titania (P3_121, no. 152) (uniaxially strained by -0.5% along [0001]) was studied in DFT (LDA), where its average electron effective mass equals 1.16 m_0. When unstrained TiO2 (anatase, I41/amd) is measured, the electron mass is 1 m_e (single crystal).

Within DFT-PBEsol, CsTlCl2 (P-3m1) is found to have a computed lowest direct band-gap energy E_dir of 3.395 eV.

Within DFT-PBEsol, N5Sc3Y2 (C2/m, no. 12) (uniaxially strained by -0.8% along [100]) is found to have a cell volume per atom of 12.4 Å³ per atom.

SnSiGeO6 (P1) (+0.8% biaxial strain in the (010) plane) was studied in DFT-PBEsol, where its distance from Sn to its farthest first-shell neighbor equals 1.950 Å and its lattice strain perpendicular to the (010) planes equals -0.764 %.

Zn4GeSiO8 (P3m1) was studied in DFT-PBE, where its computed electronic band gap equals 2.01 eV.

Fe3In2 (R-3m, no. 166) (ε_biax = +1% in the (0001) plane) was studied in DFT-PBE, where its total magnetic moment per atom equals 1.20 μB per atom.

Within r2SCAN+D3(BJ), ordered MoS0.5Se1.5 (Imm2, no. 44) (ε_biax = -1% in the (010) plane) is found to have an a of 3.237 Å, a unit cell dimension b of 25.83 Å, a cell length c of 5.606 Å, a D_calc of 6.531 g/cc, an average nearest-neighbor distance of 2.477 Å and a smallest first-neighbour distance of sulfur of 2.398 Å.

AlInMgO4 (R3m, no. 160) (uniaxially strained by +1% along [1-100]) was studied in DFT-PBE, where its strain energy E_s equals 0.600 meV/atom and its σ (uniaxial, tension positive) equals 1.652 GPa.

Within DFT-PBEsol, AlAuO6V2 (Pmm2, no. 25) (under an applied pressure of 5 GPa) is found to have a computed electronic band gap of 0.00 eV.

rock salt lanthanum nitride (Fm-3m, no. 225) was studied in PET-OMAD-S (machine-learned potential) (remark: without LO-TO splitting), where its maximum zone-center phonon frequency (no LO-TO splitting) equals 77 1/cm.

Sc6Ni7Ga16 (Fm-3m) was studied in DFT-PBE, where its largest local magnetic moment (spin contribution) equals 0.000 μ_B.

O6RuSr2Ti (P4/mmm, no. 123) (ε_biax = +1.6% in the (001) plane) was studied in DFT (LDA), where its DOS near E_F (about ±0.2 eV) equals 0.434 states/eV per atom.

Within DFT-PBEsol, Al6Pt3Ti (Amm2, no. 38) (under an applied pressure of 5 GPa) is found to have an a of 4.516 Å, a unit cell dimension b of 4.529 Å, a cell length c of 14.04 Å, a D_calc of 9.193 g/cc, an average nearest-neighbor distance of 2.605 Å and a mean bond length between the Pt site and its 14 nearest neighbours of 2.841 Å.

Within DFT (r2SCAN), GeN4SiZr (Cm, no. 8) is found to have a cell volume per atom of 11.1 Å³ per atom.

Ga2InO6Sc (R3, no. 146) (uniaxially strained by -2% along [1-100]) was studied in DFT-PBEsol, where its a equals 5.154 Å, its cell length c equals 13.86 Å, its D_calc equals 6.087 g/cc, its average nearest-neighbor distance equals 1.962 Å, its smallest first-neighbour distance of indium equals 2.100 Å and its distance from In to its farthest first-shell neighbor equals 2.259 Å.

wurtzite gallium(III) phosphide (P6_3mc, no. 186) was studied in DFT-PBEsol (remark: doubtful), where its orientationally averaged electronic relative permittivity ε_r,∞ equals 10.39 and its isotropically averaged refractive index n(λ → ∞) equals 3.224. Measurements on GaP (F-43m) find an electronic permittivity of 9.04 (300 K) and a refractive index of 2.964 (at 10000 nm).